Computed values

AlScCS [Pmm2] was studied in PBE, where its lattice parameter a equals 3.509 Å, its lattice constant b equals 3.621 Å and its lattice constant c equals 5.545 Å.
Within LDA, In at the Hg position (site 2 of 3) in Hg<sub>2</sub>CdTe<sub>3</sub> [P2] (1/8 substitution) is found to have a lattice parameter a of 6.488 Å, a lattice constant b of 6.478 Å, a lattice constant c of 10.21 Å, a mean dopant–neighbour distance over the 4 closest atoms of 2.834 Å and a relative variation of the volume per atom of 1.269 %.
Within PBE, geikielite (MgTiO3) [R-3] is found to have a lattice parameter a of 5.091 Å and a lattice constant c of 14.02 Å. In experiments on it, a = 5.053, c = 13.89 Å (ilmenite, powder).
beta-Si3N4 [P63/m] was studied in PBE, where its lattice parameter a equals 7.686 Å and its lattice constant c equals 2.934 Å. Experiment gives it a = 7.59, c = 2.92 Å (β, powder, X-ray and electron diffraction).
Cu3TaTe4 [P-43m] was studied in PBEsol, where its lattice parameter a equals 5.862 Å, its ρ equals 7.269 g cm⁻³, its average nearest-neighbor distance ⟨d<sub>NN</sub>⟩ equals 2.587 Å and its mean bond length at the Te site for 4-fold coordination equals 2.596 Å. As measured, Cu3TaTe4 (P-43m) has a = 5.928 Å (powder, X-ray diffraction).
Nb<sub>4</sub>TaHfN<sub>6</sub> [Pm] was studied in r2SCAN, where its lattice parameter a equals 2.995 Å, its lattice constant b equals 5.565 Å and its lattice constant c equals 7.914 Å.
Within PBE, Cd at the Ga position (3-fold site) in Ga<sub>2</sub>CS [P3m1] (doped with 12.5% cadmium, biaxially strained by +2% in the ordered crystal's own (0001) plane) is found to have a lattice parameter a of 3.607 Å, a lattice constant c of 6.312 Å, a mean dopant–neighbour distance over the 3 closest atoms of 2.261 Å and a relative variation of the volume per atom of 1.980 %.
Within r2SCAN, As at the Ge position (site 2 of 5) in SnGe<sub>7</sub> [Amm2] (doped with 3.57% arsenic) is found to have a lattice parameter a of 4.112 Å, a lattice constant b of 8.215 Å, a lattice constant c of 11.65 Å, a mean dopant–neighbour distance over the 4 closest atoms of 2.551 Å and a relative variation of the volume per atom of 1.008 %.